[r2SCAN meta-GGA] ordered Cd₀.₂Hg₀.₆Zn₀.₂Te (space group R3m, No. 160): lowest optical phonon at the zone centre (negative if imaginary) = 16.78 cm⁻¹, mean lattice thermal conductivity at 300 K = 1.044 W/(m K), lattice thermal conductivity across the c axis at 300 K = 1.224 W/(m K), mean lattice thermal conductivity at 300 K with a single isotope of each element = 1.049 W/(m K)
[GGA-PBEsol] ordered Fe₃Ga₁.₅Al₀.₅V (space group Immm, No. 71): density = 8.222 g/cm³, mean distance to the nearest neighbour = 2.432 Å, lattice constant a = 4.004 Å, lattice constant b = 5.657 Å, lattice constant c = 12.00 Å, mean distance from Al to its 8 nearest neighbours = 2.463 Å
[GGA-PBEsol] ordered Ta₀.₅Nb₀.₅Co₃Al₂ (space group I4/mmm, No. 139), (001) plane strained biaxially by -2.25%, remaining dimensions unchanged: lowest optical phonon at the zone centre (negative if imaginary) = 110.7 cm⁻¹
[HSE06 hybrid DFT] SnGeSi4 (space group P3m1), -0.8% uniaxial strain along [0001] (remark: doubtful): computed smallest direct gap = 0.452 eV
[MACE-MPA-0 (machine-learned potential)] NbVMo₂ (space group Fm3̄m, No. 225): energy of formation = -0.1 eV/atom
[GGA-PBEsol] RbMgSb (space group P4/nmm, No. 129): lowest optical phonon at the zone centre (negative if imaginary) = 62.30 cm⁻¹
[HSE06 hybrid DFT] ZnIr₂Sn₂ (space group C2/m, No. 12): volume = 18 Å³/atom
[r2SCAN meta-GGA] Ag₃Ga (space group Pm3̄m, No. 221), +0.8% equibiaxial strain in (111): density of states within about 0.2 eV of the Fermi level = 0.303 states/eV per atom, mean Fermi velocity = 11.90 10⁵ m/s, energy relative to the unstrained cell = 1.070 meV/atom, mean in-plane stress, positive in tension = 1.119 GPa
[r2SCAN meta-GGA] In₂GeBr₂I₂ (space group C2/m, No. 12) (remark: doubtful: it relaxed to a cell whose proportions differ from the given one's by over 8%): hole mass (harmonic mean over directions) = 0.656 m_e, shear modulus (Hill average) = 5.63 GPa, Young's modulus (Hill average) = 15.27 GPa, Poisson's ratio (Hill average) = 0.356, longitudinal speed of sound in a polycrystal = 2.284 km/s
[DFT-LDA] NbV3Ni4 (space group I4mm): density of states within about 0.4 eV of the Fermi level = 0.952 states/eV per atom
[r2SCAN meta-GGA] cubic HfV₂O₇ (space group Pa3̄, No. 205): lowest optical phonon at the zone centre (negative if imaginary) = 46.57 cm⁻¹, mean electronic relative permittivity = 3.772, long-wavelength refractive index (mean over directions) = 1.942, birefringence (extraordinary less ordinary index) = 0.000
[r2SCAN meta-GGA] Sn2Si3 (space group Imm2), at 4.5 GPa: longest distance from Si to its first shell of neighbours = 2.543 Å, change in volume = -5.614 %
[HSE06 hybrid DFT] Ta8CoSi3 (space group P422): bulk modulus = 235 GPa
[GGA-PBEsol] HfZrSiP (space group R3m, No. 160): elastic Debye temperature = 304.0 K
[PBEsol+SOC] ordered MoSi₀.₅Ge₀.₅ (space group Amm2, No. 38): density of states within about 0.2 eV of the Fermi level = 0.581 states/eV per atom
[PET-OMat-S (machine-learned potential)] MgCN₂ (space group Pnma, No. 62), at a pressure of 6 GPa: volume = 10 Å³/atom
[GGA-PBEsol] NaAg3ZrSe4 (space group P-43m): hole mass (harmonic mean over directions) = 0.604 m_e, shear modulus (Hill average) = 10.26 GPa, Young's modulus (Hill average) = 28.13 GPa, elastic constant C11 = 60.22 GPa, elastic constant C12 = 24.04 GPa
[GGA-PBEsol] ordered In₀.₅Al₀.₂₅Ga₀.₂₅S (space group I4̄2m, No. 121): energy of formation = -0.7 eV/atom
[rVV10] ordered YInSe₂.₅S₀.₅ (space group Cm, No. 8), uniaxial [001] strain of -3%: volume = 29 Å³/atom
[HSE06 hybrid DFT] ZnS (space group P6₃mc, No. 186), uniaxial [11̄00] strain of -0.5%: lattice constant c = 50.18 Å, density = 4.061 g/cm³, mean distance to the nearest neighbour = 2.345 Å, shortest distance from Zn to its first shell of neighbours = 2.345 Å, longest distance from Zn to its first shell of neighbours = 2.352 Å, mean transverse strain = 0.143 %; vs lab value: unstrained ZnS (16-layer polytype, P63mc): a = 3.82, c = 50.08 Å (diffraction); unstrained ZnS (phase not stated): density = 4.11 g/cm³ (Irtran-2)
[rev-vdW-DF2] ScRhPdCu (space group Pmmm, No. 47) (remark: doubtful: it includes the strain energy of another functional's geometry): energy of formation = -0.7 eV/atom
[TASK] Na₂BaSnCl₆ (space group R3, No. 146) (remark: doubtful): hole mass (harmonic mean over directions) = 5.682 m_e
[HISS] Mg₆HfO₈ (space group Fm3̄m, No. 225): computed smallest direct gap = 7.520 eV, hole mass (harmonic mean over directions) = 1.808 m_e, shear modulus (Hill average) = 102.3 GPa, Young's modulus (Hill average) = 247.8 GPa, elastic constant C11 = 239.0 GPa, elastic constant C12 = 95.03 GPa
[r2SCAN meta-GGA] BaZnGe (space group P6₃/mmc, No. 194), same cell size and shape as CaZnGe (remark: without LO-TO splitting): top optical phonon = 251 cm-1